Calculated properties

Crystal & Symmetry & System & expt. & Method & Volume [Å³ per atom] \\
\hline
ordered In$_{0.25}$Ga$_{0.75}$P$_{0.5}$As$_{0.5}$ & P3m1, no. 156 & - & - & r²SCAN & 22.8 \\
Co$_{4}$ZnSi$_{3}$ & R3, no. 146 & - & - & GGA-PBEsol & 10.9 \\
PbO$_{2}$ & Pnma, no. 62 & uniaxial strain ∥ [010]: +3% & unstrained PbO2 (P42/mnm): volume = 13.88 Å³/atom (diffraction) & GGA-PBEsol & 13.5 \\
ZrNi$_{2}$In$_{5}$ & I4/mmm, no. 139 & ε$_{biax}$ = +1% in the (001) plane & - & vdW-DF2 & 21.5 \\
NiAs-type NbS & P6$_{3}$/mmc, no. 194 & uniaxial strain ∥ [11$\bar{2}$0]: -1.5% & unstrained NbS (P63/mmc): volume = 15.42 Å³/atom (diffraction) & optB88-vdW & 15.7 \\
ZrSPo & Pnma & +2% uniaxial strain along [100] & - & rVV10 & 29.1 \\
MgAg$_{2}$SnSe$_{4}$ & I$\bar{4}$2m, no. 121 & ε$_{biax}$ = +0.75% in the (110) plane & - & GGA-PBEsol & 26.9 \\
orthorhombic CaVO$_{3}$ & Pnma, no. 62 & - & - & r2SCAN+rVV10 & 10.5 \\